First-principles data

| Crystal | Space group | Case | Theory | Result | lab value |
|---|---|---|---|---|---|
| ThBeY2O6 | Cmc21, #36 | - | DFT (r2SCAN) | total magnetic moment per atom 0.0 μB per atom | - |
| FeLi3O4 | Pmn21, #31 | - | DFT-PBE | D_calc 2.72 g/cm3; ΔE vs. competing phases 62 meV atom⁻¹; atomisation energy per atom 4.44 eV atom⁻¹ | - |
| tetragonal TlInSe2 | I4/mcm | - | DFT (r2SCAN) | electronic dielectric permittivity εel (r2SCAN meta-GGA) 8.10 | - |
| cubic ReK2Cl6 | - | - | r2SCAN+rVV10 | largest local moment 1.81 μB; magnetization 0.00 T; FM stabilisation energy against the most favourable competing order -18 meV per magnetic atom | ordered moment = 2.7 μB (for Re, neutron diffraction) |
| KSiBO4 | P31c | - | hybrid DFT (HSE06) | calculated Eg 7.3 eV | - |
| SnBiBaTlTe5 | P3m1, #156 | - | r2SCAN+rVV10 | D_calc 6.85 g/cm3; ΔE vs. competing phases 147 meV atom⁻¹; atomisation energy per atom 3.13 eV atom⁻¹; DOS(EF) 0.46 per eV per atom | - |
| RbNa5As2 | P3m1 | - | hybrid DFT (HSE06) | calculated min. direct gap 0.44 eV | - |
| Ti2Ag3F14 | P-1, #2 | - | r2SCAN+U | volume 19 A^3/atom | - |
| Tl5RhCe | P4/mmm, #123 | - | DFT (r2SCAN) | D_calc 11.76 g/cm3; ΔE vs. competing phases 11 meV atom⁻¹; atomisation energy per atom 3.09 eV atom⁻¹; DOS(EF) 0.51 per eV per atom | - |
| GaGdLi2Se4 | I-42m, #121 | - | r2SCAN+rVV10 | volume 22 A^3/atom | - |
| AlScLa2O6 | R-3, #148 | - | DFT (r2SCAN) | calculated min. direct gap 4.90 eV | - |
| AgMgLiC4 | C2, #5 | - | DFT (r2SCAN) | total magnetic moment per atom 0.0 μB per atom | - |
| Fe2BaO4 | P6322, #182 | - | DFT (r2SCAN) | max. AM spin splitting 0.04 eV; altermagnetic (AM) stabilisation energy ΔE = min(E_non-AM) − min(EAM) 99.8 meV per magnetic atom | - |
| Mn2O4H | P21/m, #11 | - | r2SCAN+U | largest local moment 3.27 μB; magnetization 0.00 T; FM stabilisation energy against the most favourable competing order -28 meV per magnetic atom | - |
| Sn4SrCs2 | P63mc, #186 | - | DFT-PBE | total magnetic moment per atom 0.0 μB per atom | - |
| CsMg2Se2Br | Pmc21 | - | r2SCANh | calculated min. direct gap 3.85 eV; D_calc 3.67 g/cm3 | - |
| BaNaCsO2 | P-3m1, #164 | - | rev-vdW-DF2 | energy cost of exfoliation per unit area (ΔE_exf) 10.4 meV/Å^2 | - |
| VScO3 | Cc, #9 | - | DFT (r2SCAN) | volume 11 A^3/atom | - |
| CuCl | Pnnm, #58 | - | r2SCAN+rVV10 | volume 19 A^3/atom | CuCl (P63mc): volume = 21.25 Å³/atom (diffraction) |
| RbLi4Br5 | P21 | - | DFT-PBE | total magnetic moment per atom 0.0 μB per atom | - |
| PtCs2As2 | Cmcm, #63 | - | DD-r2SCANH with spin-orbit coupling | calculated Eg 1.5 eV | - |
| SnPb4Na3 | I4122, #98 | ISPIN = 1 | DFT (r2SCAN) | calculated Eg 0.0 eV | - |
| beta-ZrNBr | - | - | r2SCAN+rVV10 | D_calc 5.48 g/cm3; ΔE vs. competing phases -190 meV atom⁻¹; atomisation energy per atom 6.03 eV atom⁻¹ | - |
| NaCuFeF6 | C2 | - | DFT (r2SCAN) | volume 13 A^3/atom | - |
| Cu2Ni7Ca3 | R-3m, #166 | - | DFT (r2SCAN) | formation energy -0.1 eV atom⁻¹ | - |
| Sn5Pb4Cs4 | I4mm, #107 | - | DFT-PBE | volume 48 A^3/atom | - |
| Rh2Si | Pnma, #62 | - | DFT-PBE | volume 13 A^3/atom | - |
| SrPd2Zn | R-3m | - | DFT (r2SCAN) | formation energy -0.7 eV atom⁻¹ | - |
| NaRhSnO4 | Imma | - | DFT (r2SCAN) | volume 13 A^3/atom | - |
| C6H16NBr | P21, #4 | - | r2SCAN+rVV10 | total magnetic moment per atom 0.0 μB per atom | - |
| NdSbTe | P4/nmm, #129 | - | DFT-PBEsol | formation energy -1.2 eV atom⁻¹ | - |
| CoNi3N | Pm-3m | compare: elements | DFT-PBEsol | volume calculated with the PBEsol functional 10.02 A^3/atom; formation energy calculated with the PBEsol functional 0.121 eV atom⁻¹; maximum local magnetic moment (PBEsol) 1.95 μB | - |